{"compound": "orthorhombic VFe2O4", "space_group": "Imma, #74", "experiment": "VFe2O4 (cubic inverse spinel, Fd-3m): saturation moment per atom 0.1043 μB (powder, 77 K, magnetometry)", "method": "r²SCAN", "largest site-resolved magnetic moment [Bohr magnetons]": 3.62, "magnetisation μ_0M [T]": 0.32, "absolute value of the spin polarization at E_F [%]": 10, "energetic preference for ferromagnetism over the lowest-lying alternative ordering [meV per magnetic atom]": -217}
{"compound": "orthorhombic AuCsO2", "space_group": "Cmcm, #63", "method": "r2SCAN+rVV10", "net spin moment [μB/atom]": 0.00}
{"compound": "hexagonal Hf2ScB6", "space_group": "P6_3/mmc, #194", "method": "r²SCAN", "net spin moment [μB/atom]": 0.00}
{"compound": "orthorhombic PtK2Rb2Se5", "space_group": "Pmma, #51", "method": "r2SCAN+rVV10", "mean atomic volume [Å³/atom]": 28.8}
{"compound": "orthorhombic Zr2SrBaO6", "space_group": "Imm2, #44", "method": "TASK", "calculated E_g^dir − E_g (TASK) [eV]": 0.07}
{"compound": "rhombohedral SrI2", "space_group": "R-3, #148", "method": "HSE06", "calculated E_g^dir [eV]": 5.00}
{"compound": "tetragonal HfO2", "space_group": "P4/nbm, #125", "experiment": "HfO2 (monoclinic, P21/c): formation enthalpy -1113 kJ/mol, or -3.845 eV/atom (298 K)", "method": "HSE06", "E_f [eV/atom]": -3.58}
{"compound": "rhombohedral Sn5Ni3Cs", "space_group": "R-3m, #166", "method": "r²SCAN", "mean atomic volume [Å³/atom]": 29.6}
{"compound": "monoclinic N5S5Cl", "space_group": "C2/c, #15", "method": "r2SCAN+D4", "mean atomic volume [Å³/atom]": 18.3}
{"compound": "hexagonal V6ScGe6", "space_group": "P6/mmm, #191", "method": "r²SCAN", "mean atomic volume [Å³/atom]": 15.0}
{"compound": "orthorhombic CdCsBr3", "space_group": "Imma, #74", "experiment": "CdCsBr3 (P63/mmc): optical gap 4.1 eV (experimental value quoted from earlier work)", "method": "DD-r2SCANH with spin-orbit coupling", "calculated bandgap energy [eV]": 3.06}
{"compound": "orthorhombic VOBr2", "space_group": "Imm2, #44", "method": "r2SCAN+U+rVV10", "remark": "the magnetic order is undecided", "net spin moment [μB/atom]": 0.25}
{"compound": "triclinic Sc4YSi3", "space_group": "P1, #1", "method": "PBE", "crystal density [g/cm^3]": 3.54, "decomposition energy ΔE_d (compound minus competing phases) [meV atom⁻¹]": 26, "cohesive energy per atom [eV/atom]": 5.03, "total DOS at the Fermi energy [per eV per atom]": 0.68}
{"compound": "hexagonal RuUSb", "space_group": "P-62m, #189", "method": "r2SCAN+rVV10", "remark": "the crystal is unstable", "−ΔE_rxn with H2O(s) [eV per molecule]": 3.59}
{"compound": "tetragonal MoCu2O4", "space_group": "I4_1/amd, #141", "method": "r²SCAN", "calculated bandgap energy [eV]": 2.54}
{"compound": "Mn3FeSnSb", "space_group": "Pmm2", "method": "r²SCAN", "crystal density [g/cm^3]": 7.15, "decomposition energy ΔE_d (compound minus competing phases) [meV atom⁻¹]": 53, "cohesive energy per atom [eV/atom]": 3.41, "total DOS at the Fermi energy [per eV per atom]": 0.33}
{"compound": "triclinic FeLi3N2", "space_group": "P1, #1", "method": "r²SCAN", "crystal density [g/cm^3]": 3.16, "cohesive energy per atom [eV/atom]": 3.67}
{"compound": "orthorhombic FeTe", "space_group": "Cmme, #67", "experiment": "FeTe (P4/nmm): Néel temperature 70 K (coincides with first-order structural transition)", "method": "r2SCAN linear response, Monte Carlo", "linear-response Néel temperature T_N [K]": 789}
{"compound": "tetragonal Be2EuGe2", "space_group": "I4/mmm, #139", "method": "r²SCAN", "E_f [eV/atom]": -0.35}
{"compound": "GdCoNi3B", "space_group": "P6/mmm", "method": "r²SCAN", "largest site-resolved magnetic moment [Bohr magnetons]": 7.16, "magnetisation μ_0M [T]": 0.00, "absolute value of the spin polarization at E_F [%]": 0.0, "energetic preference for ferromagnetism over the lowest-lying alternative ordering [meV per magnetic atom]": -50}
{"compound": "Sc4OsSnBi2", "space_group": "P4/mmm", "method": "r²SCAN", "remark": "the magnetic order is undecided", "net spin moment [μB/atom]": 0.00}
{"compound": "Cu2Ta4O11", "space_group": "P1", "system": "no spin", "method": "PBE", "crystal density [g/cm^3]": 7.90, "cohesive energy per atom [eV/atom]": 6.70}
{"compound": "triclinic CuAgS", "space_group": "P-1, #2", "experiment": "CuAgS (Pmc21): volume 17.63 Å³/atom (120 K, diffraction)", "method": "the learned potential PET-MAD, at its own relaxed structure and not DFT's", "V_atom (MLIP) [Å³/atom]": 16.77, "energy of formation ΔE_f from a machine-learned interatomic potential [eV/atom]": -0.060, "MLIP-predicted energy above the convex hull of competing phases [meV atom⁻¹]": 123}
{"compound": "orthorhombic ThHo2AsSe2", "space_group": "Immm, #71", "method": "r²SCAN", "mean atomic volume [Å³/atom]": 24.6}
{"compound": "HgFe2Se4", "space_group": "Fd-3m", "method": "r2SCAN+rVV10", "net spin moment [μB/atom]": 0.00}
{"compound": "monoclinic Zn2As2O7", "space_group": "C2/m, #12", "method": "r²SCAN", "E_f [eV/atom]": -1.47}
{"compound": "hexagonal Bi2FeLu6", "space_group": "P-62m, #189", "method": "r²SCAN", "largest site-resolved magnetic moment [Bohr magnetons]": 2.43, "magnetisation μ_0M [T]": 0.05, "absolute value of the spin polarization at E_F [%]": 58, "energetic preference for ferromagnetism over the lowest-lying alternative ordering [meV per magnetic atom]": 25}
{"compound": "hexagonal Ta4CN3", "space_group": "P-6m2, #187", "method": "r²SCAN", "net spin moment [μB/atom]": 0.00}
{"compound": "tetragonal NiFeBaAs2", "space_group": "I-4m2, #119", "method": "r²SCAN", "mean atomic volume [Å³/atom]": 20.6}
{"compound": "layered MnLi2O3", "experiment": "ordered moment 2.296 μB (single crystal, for Mn, 10 K, single-crystal neutron diffraction)", "method": "PBE", "largest site-resolved magnetic moment [Bohr magnetons]": 2.38, "magnetisation μ_0M [T]": 0.00, "energetic preference for ferromagnetism over the lowest-lying alternative ordering [meV per magnetic atom]": -18}
{"compound": "trigonal Co3GeSi2", "space_group": "P3, #143", "method": "r²SCAN", "E_f [eV/atom]": -0.30}
{"compound": "cubic TaCuBa2O6", "space_group": "Fm-3m, #225", "method": "HSE06", "calculated E_g^dir [eV]": 2.09}